Simulation summary

* Tl<sub>2</sub>ThSe<sub>3</sub> (P2<sub>1</sub>/m): HSE06 calculated minimum vertical gap between the valence and conduction bands 2.15 eV, calculated band gap including spin-orbit coupling 1.86 eV
* brucite (Mg(OH)<sub>2</sub>): r2SCAN calculated minimum vertical gap between the valence and conduction bands 5.20 eV
* YTa<sub>7</sub>O<sub>19</sub> (P-6c2): r2SCAN calculated minimum vertical gap between the valence and conduction bands 3.80 eV
* CuGeO3 (P21/c): r2SCAN calculated minimum vertical gap between the valence and conduction bands 1.32 eV, calculated band gap including spin-orbit coupling 1.18 eV [measured: CuGeO3 (dehydrated dioptase type, R-3): band gap = 3.47 eV (powder, 300 K, UV-VIS reflectance); CuGeO3 (Pmma): optical gap = 3.5 eV (roughly, at an unstated temperature, from the absorption edge)]